We ran optB86b-vdW on ScSi$_{3}$ [Pm-3m] (same cell size and shape as ScGa$_{3}$) and found that its bulk modulus is 65 GPa.

We ran DFT-PBEsol on zirconium disulfide [Pca2$_{1}$] (uniaxial strain ∥ [100]: -1.5%) and found that its volume is 19.4 Å³/atom.

We ran GFN1-xTB (tight binding) on Mo$_{6}$PbS$_{8}$ Chevrel phase ((0001) in-plane biaxial strain of +1.2%) and found that its volume is 20.2 Å³/atom. Measurements on unstrained Mo6PbS8 (R-3) find a volume of 18.63 Å³/atom (diffraction).

When 4H hexagonal silver (uniaxial strain ∥ [1-100]: +0.75%) is calculated with DFT-PBEsol, the mean transverse strain is -0.256 %.